Calculated properties

r²SCAN predicts that tetragonal Sc3Au2Ag (#123) has a B0 of 106 GPa.
PBEsol+SOC predicts that tetragonal Mn2PtPdNi2 (#123) (at 4 GPa) has a calculated VBM–CBM gap of 0.00 eV.
SevenNet-l3i5 (machine-learned potential) predicts that monoclinic PbGe2F6 (#12) (remark: doubtful: it relaxed to a cell whose proportions differ from the given one's by over 8%; without LO-TO splitting) has a highest optical phonon frequency at Γ of 431 cm^-1.
LAK predicts that PbMnWO6 (P312) (on the lattice of BaMnWO6) has a magnetization M of 0.33 μ_B/atom.
PBEsol gives FeCu2 (Fmmm) (+1.5% biaxial strain in the (001) plane) (remark: not the ground state) a density of states within about 0.4 eV of the Fermi energy of 1.281 states/eV per atom, a maximum spin magnetic moment on a single atom of 2.129 μ_B, an energy difference ΔE with respect to the unstrained lattice of 2.271 meV/atom and a mean biaxial stress (tension positive) of 1.769 GPa.
SevenNet-l3i5 (machine-learned potential) gives hexagonal Ti6CoS2 (#189) (+1.8% shear strain between [0001] and [1-100]) an energy difference ΔE with respect to the unstrained lattice of 0.862 meV/atom and a σ_shear of 1.071 GPa.
MACE-MPA-0 (machine-learned potential) gives orthorhombic RhSbS (#31) (+0.75% uniaxial strain along [100]) an energy difference ΔE with respect to the unstrained lattice of 0.394 meV/atom and a tension-positive uniaxial stress of 0.873 GPa.
MACE-MPA-0 (machine-learned potential) predicts that tetragonal VCo4Al3 (#123) has a ΔHf of -0.48 eV atom⁻¹.
HSE06 gives Zn7CuO8 (P4/mmm) (remark: doubtful) a calculated VBM–CBM gap of 1.22 eV.
r²SCAN-L predicts that orthorhombic Co3Pt2PdNi2 (#47) (remark: doubtful: it includes the strain energy of another functional's geometry) has a ΔHf of -0.02 eV atom⁻¹.
LDA predicts that PN2Cl5 (P1) (remark: doubtful) has an electron band mass of 3.24 m_0.
PET-OMat-S+D3(BJ) (machine-learned potential) predicts that monoclinic ordered GaTa0.25Nb0.75O4 (#5) (-2.4% uniaxial strain along [001]) has an average volume per atom of 10.8 A^3/atom.
BLYP gives tetragonal Ti2RuNiBi2 (#122) (on the lattice of Ti2RuNiSb2) a calculated VBM–CBM gap of 0.35 eV.
PBEsol gives tetragonal TiCo5Ni4 (#123) an average volume per atom of 10.9 A^3/atom.
vdW-DF2 gives CrGaF6 (P3) (remark: doubtful: it includes the strain energy of another functional's geometry) an E − E(R-3 ordering) of -0.411 meV/atom.
HSEsol gives trigonal Zr2PdLi3Al2 (#156) a density of states within about 0.2 eV of the Fermi energy of 0.471 states/eV per atom.
EAM (force field) predicts that orthorhombic ZrAgAl (#74) (remark: without LO-TO splitting) has a highest optical phonon frequency at Γ of 374 cm^-1.
PBEsol gives antiperovskite Cr3SnN a density of states within about 0.4 eV of the Fermi energy of 1.172 states/eV per atom and a maximum spin magnetic moment on a single atom of 0.801 μ_B.
r²SCAN gives monoclinic Co2Pt3Pd2 (#12) (spins ferromagnetic) a calculated VBM–CBM gap of 0.00 eV.
r²SCAN gives tetragonal Si5C3 (#115) (at 6 GPa) an average volume per atom of 11.5 A^3/atom.
HSE06 predicts that orthorhombic ScNiO3 (#62) (spins alternating (001) planes) has a calculated VBM–CBM gap of 1.63 eV.
r²SCAN gives trigonal SiC (#156) (+1% uniaxial strain along [1-100]) an average volume per atom of 10.4 A^3/atom. Measurements on unstrained SiC (R3m) find a volume of 10.33 Å³/atom (diffraction).
r²SCAN predicts that triclinic ordered NaGaAs0.75P0.25 (#1) has a calculated VBM–CBM gap of 0.54 eV.
rev-vdW-DF2 predicts that ZrVSe4 (P2/m) has a ΔHf of -0.98 eV atom⁻¹.